BaLa$_2$O$_6$Ti (R3, #146) by DFT-PBEsol (remark: without LO-TO splitting) → highest phonon wavenumber at q = 0 (without LO–TO splitting) 598 cm^-1
1T-PtS2 (P-3m1), +3% biaxial strain in the (10-10) plane, other dimensions held by DFT (LDA) (remark: without LO-TO splitting) → highest phonon wavenumber at q = 0 (without LO–TO splitting) 322 cm^-1 [expt.: PtS2 (P-3m1): highest zone-centre phonon = 343 cm⁻¹ (film, Raman)]
ordered Sn$_{0.5}$Ge$_{0.5}$Se$_2$ (Cmmm, #65) by DFT (LDA) (remark: without LO-TO splitting) → highest phonon wavenumber at q = 0 (without LO–TO splitting) 211 cm^-1
BaRh2Zn (R-3m) by DFT (r2SCAN) → density of states within about 0.2 eV of the Fermi energy 0.590 states/eV per atom, Fermi velocity averaged over the Fermi surface 2.499 10⁵ m/s, direction-averaged Drude plasma frequency 2.238 eV, Drude ħω_p (ab-plane component) 2.607 eV, direction-averaged ρλ 29.68 10⁻¹⁶ Ω m², ρλ figure of merit for basal-plane transport 20.80 10⁻¹⁶ Ω m²
BiCdIO$_2$ (I4mm, #107) by MACE-MPA-0 (machine-learned potential) → atomic volume 21 Å³/atom
LaZnGa (Ima2) by vdW-DF2 (remark: doubtful: it includes the strain energy of another functional's geometry) → enthalpy of formation -0.5 eV/atom
AlMg$_2$NaS$_4$ (I$\bar{4}$2m, #121), biaxially strained by -1.2% in the (100) plane by DFT (r2SCAN) → lowest q = 0 optical phonon frequency ν$_{opt}$ (minus sign if imaginary) 114.8 cm^-1, relative permittivity ε$_r$ (electronic contribution, averaged over directions) 3.752, static refractive index n(0) averaged over directions 1.937
Cu$_2$Ga$_2$Hg$_2$S$_5$Te (P1, #1) by PET-OMAD-S (machine-learned potential) → lowest q = 0 optical phonon frequency ν$_{opt}$ (minus sign if imaginary) 32.85 cm^-1
B1 magnesium oxide, strained +4.5% in shear between [001] and [110] by DFT (LDA) → lowest q = 0 optical phonon frequency ν$_{opt}$ (minus sign if imaginary) 410.9 cm^-1, relative permittivity ε$_r$ (electronic contribution, averaged over directions) 3.102, static refractive index n(0) averaged over directions 1.761 [expt.: unstrained MgO (Fm-3m): refractive index = 1.7366 (at 589 nm, isotropic); unstrained MgO (rocksalt, Fm-3m): electronic permittivity = 2.95 (single crystal, 295 K, infrared reflectance)]
SiGe (Pmma), +4.5% biaxial strain in the (010) plane by DFT (r2SCAN) → strain-induced change in total energy 48.68 meV per atom, mean in-plane stress (negative in compression) 7.632 GPa
SSiTe (Ima2, #46) by PET-OMat-S+D3(BJ) (machine-learned potential) → atomic volume 29 Å³/atom
Bi$_2$CaO$_6$Zr (R$\bar{3}$, #148) by SCAN+rVV10 → enthalpy of formation -2.4 eV/atom
Hg$_2$La$_3$ (I4/mmm, #139) by MS0 → density of states within about 0.2 eV of the Fermi energy 1.206 states/eV per atom
β-arsenic telluride (R$\bar{3}$m, #166), biaxially strained by -0.8% in the (0001) plane by PET-OMAD-S+D3(BJ) (machine-learned potential) → lowest q = 0 optical phonon frequency ν$_{opt}$ (minus sign if imaginary) 69.20 cm^-1
Ca2Ni3Au (R-3m) by PET-OMat-S (machine-learned potential) → enthalpy of formation -0.3 eV/atom
F$_6$LiOs (P312, #149) by GAM → magnetic moment per atom 0.4 μB/atom